Computed values

Task: estimate the DFT (r2SCAN) result for MgSnN2 in I41/amd (remark: without LO-TO splitting).
Answer: top zone-centre optical mode 603 cm⁻¹

Q: What does PET-OMat-S (machine-learned potential) give for Ga4AsSb3 in P3m1 (same cell size and shape as In4AsSb3) (remark: without LO-TO splitting)?
A: The top zone-centre optical mode is 180 cm⁻¹.

Task: estimate the r2SCAN+D3(BJ)-ATM result for tetragonal BaO2 in I4/mmm (remark: without LO-TO splitting).
Answer: top zone-centre optical mode 911 cm⁻¹
As measured, it has a highest zone-centre phonon of 843 cm⁻¹ (powder, Raman).

Task: estimate the DFT (r2SCAN) result for Fe5Ni in P4/mmm (under uniaxial strain of +3% in the [001] direction, other dimensions fixed) (remark: not the ground state; without LO-TO splitting).
Answer: top zone-centre optical mode 263 cm⁻¹

Task: estimate the optB88-vdW result for Ru3As2 in P-3m1 (remark: without LO-TO splitting).
Answer: top zone-centre optical mode 282 cm⁻¹

Task: estimate the DFT (r2SCAN) result for Cs2HfBr2I4 in C2/m (same cell size and shape as Tl2HfBr2I4) (remark: without LO-TO splitting).
Answer: top zone-centre optical mode 207 cm⁻¹

Q: What does DFT-PBEsol give for KLiZn3O4 in Cm (remark: without LO-TO splitting)?
A: The top zone-centre optical mode is 635 cm⁻¹.

Q: What does DFT (r2SCAN) give for Pb3SnSeTe3 in P4/mmm ((001)-plane biaxial strain: +3%) (remark: without LO-TO splitting)?
A: The top zone-centre optical mode is 123 cm⁻¹.

Q: What does DFT (r2SCAN) give for SrCu2Te2 in P-3m1 (remark: without LO-TO splitting)?
A: The top zone-centre optical mode is 146 cm⁻¹.

Q: What does DFT-PBEsol give for SrPH in R3m (remark: without LO-TO splitting)?
A: The top zone-centre optical mode is 2095 cm⁻¹.

Q: What does DFT-PBEsol give for In2Al3GaAs4P2 in Cm (remark: without LO-TO splitting)?
A: The top zone-centre optical mode is 382 cm⁻¹.

Q: What does HSEsol give for TiW2Co in Imm2 (remark: without LO-TO splitting)?
A: The top zone-centre optical mode is 307 cm⁻¹.

Task: estimate the DFT (r2SCAN) result for Hf3C2N in P-3m1 (applied [0001]–[1-100] shear of +5.4%) (remark: without LO-TO splitting).
Answer: top zone-centre optical mode 683 cm⁻¹

Task: estimate the DFT (r2SCAN) result for MoCoRh5Pb in Pmmm (same cell size and shape as MoCoRh5Ga) (remark: without LO-TO splitting).
Answer: top zone-centre optical mode 282 cm⁻¹

Task: estimate the PET-MAD-S 1.6 (machine-learned potential) result for InGa2AsSb2 in I-4m2 (remark: without LO-TO splitting).
Answer: top zone-centre optical mode 237 cm⁻¹

Task: estimate the DFT-PBEsol result for KHF2 in R-3m (remark: doubtful: two programs disagree under PBEsol; without LO-TO splitting).
Answer: top zone-centre optical mode 1580 cm⁻¹
In the lab, KHF2 (I4/mcm) shows a highest zone-centre phonon of 1450 cm⁻¹ (infrared absorption between 90 and 293 K).

Q: What does HSEsol give for GePtO4 in I4_1md (remark: without LO-TO splitting)?
A: The top zone-centre optical mode is 887 cm⁻¹.

Task: estimate the DFT-PBEsol result for K4SSe in P4/mmm (remark: without LO-TO splitting).
Answer: top zone-centre optical mode 167 cm⁻¹

Task: estimate the DFT-PBEsol result for Ba2CeRuO6 in Fm-3m (remark: without LO-TO splitting).
Answer: top zone-centre optical mode 713 cm⁻¹

Q: What does DFT (r2SCAN) give for Ti3Sn in Pm-3m ((001)-plane biaxial strain: +0.8%) (remark: without LO-TO splitting)?
A: The top zone-centre optical mode is 256 cm⁻¹.

Q: What does GAM give for HgZn3STe3 in P3m1 (remark: without LO-TO splitting)?
A: The top zone-centre optical mode is 274 cm⁻¹.

Q: What does PET-OMat-S (machine-learned potential) give for TiMo4Al3 in I4/mmm (same cell size and shape as TiCu4Al3) (remark: without LO-TO splitting)?
A: The top zone-centre optical mode is 415 cm⁻¹.

Q: What does DFT-PBEsol give for MgZnSSe in Pmm2 (remark: without LO-TO splitting)?
A: The top zone-centre optical mode is 341 cm⁻¹.

Task: estimate the PET-OMat-S (machine-learned potential) result for Zr2TiNiSi4 in Pm (remark: without LO-TO splitting).
Answer: top zone-centre optical mode 401 cm⁻¹

Q: What does hybrid DFT (HSE06) give for Sc4N3 in Pm-3m (remark: without LO-TO splitting)?
A: The top zone-centre optical mode is 514 cm⁻¹.

Q: What does DFT-PBEsol give for Sc4HfTiIr6 in C2/m ((100)-plane biaxial strain: +0.5%) (remark: without LO-TO splitting)?
A: The top zone-centre optical mode is 293 cm⁻¹.

Task: estimate the DFT (r2SCAN) result for Ba2CdH6 in Fm-3m (remark: without LO-TO splitting).
Answer: top zone-centre optical mode 1236 cm⁻¹

Task: estimate the PET-OMat-S (machine-learned potential) result for Mg3PbSe4 in Pmmm (remark: without LO-TO splitting).
Answer: top zone-centre optical mode 241 cm⁻¹

Task: estimate the PET-OMAD-S (machine-learned potential) result for SrPtSi3 in I4mm (remark: without LO-TO splitting).
Answer: top zone-centre optical mode 378 cm⁻¹

Task: estimate the DFT-PBEsol result for Zn2SiO4-III ((010)-plane biaxial strain: +1%) (remark: without LO-TO splitting).
Answer: top zone-centre optical mode 995 cm⁻¹

Q: What does DFT-PBEsol give for MgZn2Te3 in Cmc2_1 (remark: without LO-TO splitting)?
A: The top zone-centre optical mode is 277 cm⁻¹.

Task: estimate the DFT-PBEsol result for ZrNi2Si2 in I4/mmm ((001)-plane biaxial strain: +1.2%) (remark: without LO-TO splitting).
Answer: top zone-centre optical mode 496 cm⁻¹